Simulation summary

Crystal & Space group & Case & Method & Remark & Result & experiment \\
\hline
Al3NP2 & P3m1 & substitutional Ge on the N site, 1 in 4 & PBE+D3(BJ) & - & calculated gap between filled and empty levels 0.000 eV & - \\
GeCu2O4 & Fddd & - & PBEsol0 & - & calculated gap between filled and empty levels 3.768 eV; largest spin moment on one atom 0.731 μB & GeCu2O4 (I41/amd): ordered moment 0.89 μB (for Cu, 2 K, neutron powder diffraction) \\
Ga2MoO6 & P42/mnm & substitutional Hg on the Ga site, 1 in 8 & DFT (PBE) & - & calculated gap between filled and empty levels 0.000 eV & - \\
TlPbPS4 & Pnma & substitutional Sn on the P site, 1 in 4 & DFT (PBEsol) & - & calculated gap between filled and empty levels 0.000 eV & - \\
In2GaSbAs2 & P3m1 & substitutional Al on the Ga site, 1 in 4 & PBE+D3(BJ) & - & calculated gap between filled and empty levels 0.000 eV & - \\
ordered Ge0.25Si0.75 & P2/m & substitutional P on the Si site (next to 4 Si), 1 in 24 & GFN1-xTB (tight binding) & - & calculated gap between filled and empty levels 0.000 eV & - \\
PbHgS2 & R3m & substitutional As on the S site (3-fold site), 25% As & DFT (PBEsol) & - & calculated gap between filled and empty levels 0.000 eV & - \\
HfZr2S2Se4 & P3m1 & substitutional P on the Se site (site 3 of 4), 1 in 16 & PBE+D3(BJ) & - & calculated gap between filled and empty levels 0.000 eV & - \\
ordered Ge0.625Si0.375 & Pmm2 & neutral vacant Ge site (next to 1 Ge and 3 Si), 32-atom cell & DFT (PBEsol) & - & calculated gap between filled and empty levels 0.000 eV & - \\
caesium triiodide (CsI3) & Pnma & - & revPBE & - & calculated gap between filled and empty levels 1.877 eV & - \\
CdSb & Pbca & Al substituting for Cd, 6.25% Al & mBJ & - & calculated gap between filled and empty levels 0.000 eV & - \\
ordered GaSe0.875S0.125 & P1 & neutral vacant Ga site (site 3 of 8), 32-atom cell & PBE+D3 & - & calculated gap between filled and empty levels 0.000 eV & - \\
GeBi2Sb2Te7 & P3m1 & substitutional P on the Te site (site 6 of 7), 14.3% P & DFT-LDA & - & calculated gap between filled and empty levels 0.000 eV; calculated widest gap near the Fermi level 0.206 eV & - \\
GeSb2Se4 & - & neutral Se vacancy (site 2 of 4) in a sheet, 28-atom cell & rev-vdW-DF2 & - & calculated gap between filled and empty levels 0.190 eV; calculated widest gap near the Fermi level 0.203 eV & - \\
ordered Ge0.75Si0.25 & P-6m2 & neutral vacant Si site, 32-atom cell & LAK & - & calculated gap between filled and empty levels 0.000 eV & - \\
nevskite (bismuth monoselenide) & P-3m1 & substitutional Sb on the Bi site (site 2 of 3), 4.17% Sb & hybrid DFT (HSE06) & - & calculated gap between filled and empty levels 0.095 eV & - \\
ordered Ge0.375Si0.625 & Amm2 & neutral interstitial Si, under +4.5% of biaxial strain in the (001) plane, 32-atom cell & DFT-LDA & - & calculated gap between filled and empty levels 0.000 eV & - \\
ε-gallium monotelluride & - & substitutional Ge on the Ga site (site 1 of 2), 1 in 16 & PBE+D3(BJ) & doubtful: the moment doesn't fit the electron count, so bands are partly filled on this k-mesh & calculated gap between filled and empty levels 0.000 eV & - \\
WMoSe2Te2 & P3m1 & neutral vacant Te site (next to 3 Mo), 24-atom cell & PBE0 & doubtful: the run may have ended in a false, metastable or unconverged electronic or spin state & calculated gap between filled and empty levels 0.000 eV; net spin moment of the cell 0.500 μB; largest spin moment on one atom 0.144 μB & - \\
Y3Sc2InN6 & Pmm2 & neutral N vacancy (site 4 of 6), 24-atom cell & DFT-LDA & - & calculated gap between filled and empty levels 0.000 eV & - \\
SnCSi14 & P-42m & neutral vacant Si site (site 5 of 5), 32-atom cell & GFN1-xTB (tight binding) & - & calculated gap between filled and empty levels 0.016 eV & - \\
ReO3-type tungstia & - & neutral vacant W site, 32-atom cell & DFT (PBE) & - & calculated gap between filled and empty levels 0.000 eV & - \\
beta-quartz-type beryllium difluoride & - & substitutional Cu on the Be site, 1 in 9 & PBE0 & - & calculated gap between filled and empty levels 5.803 eV; net spin moment of the cell 1 μB; largest spin moment on one atom 0.804 μB & - \\
rutile tin(IV) oxide & - & substitutional F on the O site, under +2% of biaxial strain in the (001) plane, 1 in 16 & DFT-LDA & - & calculated gap between filled and empty levels 0.000 eV & - \\